First-principles data

Q: What does r²SCAN+D3(BJ) give for a neutral Si vacancy (4-fold site) in SiC (C2/m) (48-atom cell)?
A: The calculated HOMO-LUMO gap is 0.081 eV.

Task: estimate the DFT (r2SCAN) result for a neutral O monovacancy (site 1 of 4) in monoclinic lanthanum yttrium niobium oxide LaYNb2O8 (C2) (vs. pure elements, 24 atoms/cell).
Answer: formation energy 6.09 eV

Q: What does DFT (PBE) give for tetragonal Fe-Co-Pt compound Fe3Co2Pt(1 1 0) surface (P4/mmm) (film thickness 7.8 Å)?
A: The net magnetization is 2.07 μB/atom.

Q: What does DFT (r2SCAN) give for tetragonal ZrSiS(1 0 0) surface (P4/nmm) (film thickness 8.8 Å)?
A: The calculated band-gap energy is 0.00 eV.
In experiments on bulk ZrSiS (tetragonal layered, P4/nmm), the band gap is 0 eV (metallic, no gap).

Task: estimate the PBE+D3(BJ) result for trigonal ordered Cd0.5Zn0.5Se(11-20) surface (P3m1) (film thickness 8.4 Å) (remark: doubtful: it includes the strain energy of another functional's geometry).
Answer: surface energy γ 0.40 J/m^2

Q: What does DFT (LDA) give for orthorhombic cobalt boride CoB (Pnma) (remark: doubtful)?
A: The N(E) within ~0.2 eV of E_F is 0.213 states/eV per atom.

Task: estimate the PBE+U result for cubic ordered Fe2Al0.5Ga0.5O4 (F-43m).
Answer: V/N 10.6 Å^3/atom

Task: estimate the PBE+D3 result for cubic Rb2Se(1 1 0) surface (film thickness 5.7 Å).
Answer: electron affinity (EA) 1.58 eV

Task: estimate the DFT (r2SCAN) result for rhombohedral silver cobalt oxide AgCoO2(11-20) surface (R-3m) (film thickness 7.1 Å).
Answer: electron affinity (EA) 4.57 eV

Task: estimate the DFT (PBEsol) result for the (11-20) surface of Ti2CN (R-3m) (7.5 Å film).
Answer: mean nearest-neighbour (NN) spacing 2.042 angstrom, film thickness t from the outermost nuclear positions 6.064 angstrom and shortest interatomic distance 1.981 angstrom

Q: What does DFT (r2SCAN) give for cubic Ag-Pt compound Ag3Pt (Pm-3m)?
A: The aggregate shear-wave velocity V_S is 1.731 km/s and the θ_D^el is 227.5 K.

Q: What does PBE+D3(BJ) give for a neutral W interstitial in WMoSe4 (P-6m2) (24-atom cell, from the pure elements)?
A: The formation energy is 4.08 eV.

Task: estimate the DFT (r2SCAN) result for orthorhombic RuSeTe(1 0 0) surface (Pmn21) (film thickness 9.8 Å) (remark: doubtful: it includes the strain energy of another functional's geometry).
Answer: surface energy γ 1.19 J/m^2

Q: What does TPSS give for a slab model of the (110) surface of cesium platinum bromide Cs2PtBr6 (~8 Å thick, indexed on the ordered crystal's axes)?
A: The electron affinity (EA) is 4.64 eV.

Q: What does PBE+D3(BJ) give for a freestanding sheet of monoclinic nickel chromium oxide NiCrO4 (C2/m) (1 monolayer)?
A: The E_form is -1.14 eV per atom.

Task: estimate the SevenNet-0 (machine-learned potential) result for hexagonal Co-Fe compound CoFe(11-20) surface (P-6m2) (film thickness 7.4 Å).
Answer: surface energy γ 2.66 J/m^2

Task: estimate the DFT (PBE) result for a neutral Ca monovacancy in rhombohedral CaHfO2F2 (R3m) (supercell size: 24 atoms) (remark: doubtful).
Answer: calculated HOMO-LUMO gap 0.000 eV

Task: estimate the DFT (LDA) result for a freestanding sheet of monoclinic ordered Zr0.5Ti0.5Se1.5Te0.5 (Pm) (5-layer) (remark: doubtful: differences from other cells or methods may come from unequal k-meshes, smearings or other settings).
Answer: N(E) within ~0.2 eV of E_F 0.278 states/eV per atom

Q: What does DFT (PBEsol) give for 1T-Li2MnO2(0001) surface (film thickness 10.5 Å)?
A: The maximum local spin moment is 4.405 μ_B.

Q: What does DFT (LDA) give for monoclinic ordered Hf0.5Zr0.5O2(0 1 0) surface (P21/c) (film thickness 7.3 Å) (remark: doubtful: it includes the strain energy of another functional's geometry)?
A: The surface energy γ is 1.64 J/m^2.

Task: estimate the DFT (r2SCAN) result for monoclinic tantalum niobium nitride TaNb2N3(0 1 0) surface (Cm) (film thickness 8.8 Å) (remark: doubtful: it includes the strain energy of another functional's geometry).
Answer: surface energy γ 3.30 J/m^2

Task: estimate the DFT (PBEsol) result for chalcopyrite MgSiAs2 (I-42d).
Answer: B_0 62 GPa

Task: estimate the WC result for hexagonal molybdenum phosphide MoP (P-6m2) (remark: doubtful: it includes the strain energy of another functional's geometry).
Answer: E_form -0.75 eV per atom

Task: estimate the r²SCAN+D3(BJ) result for a sheet of In2SeS (Pm) (1 layer).
Answer: electron affinity (EA) 4.24 eV